r2SCAN predicts that CaIrO4 (calcium iridium oxide) (P2/c) has a calculated minimum direct energy gap of 0.89 eV.
HSE06 gives Hg2ReO4(OH) (P-1) a calculated minimum direct energy gap of 3.50 eV.
HSE06 gives Be2GaAlO5 (beryllium gallium aluminum oxide) (C2) a calculated minimum direct energy gap of 6.53 eV.
PBEsol predicts that Li2YScO4 (lithium yttrium scandium oxide) (P2/c) has a calculated minimum direct energy gap of 4.26 eV.
r2SCAN+U predicts that Mg2MnWO6 (magnesium manganese tungsten oxide) (R3) has a calculated minimum direct energy gap of 2.49 eV.
r2SCAN gives CsBi2F7 (cesium bismuth fluoride) (Cmmm) a calculated minimum direct energy gap of 3.93 eV.
HSE06 predicts that Cs2AgMoCl6 (cesium silver molybdenum chloride) (Fm-3m) has a calculated minimum direct energy gap of 2.79 eV.
Experimentally, ThNF (R-3m) has a band gap of 3.0 eV (approximate experimental value). HSE06 gives thorium nitride fluoride (Pmmn) a calculated minimum direct energy gap of 2.88 eV, a theoretical density of 9.05 g/cm3 and an E_hull (compound itself excluded from the hull) of 125 meV/atom.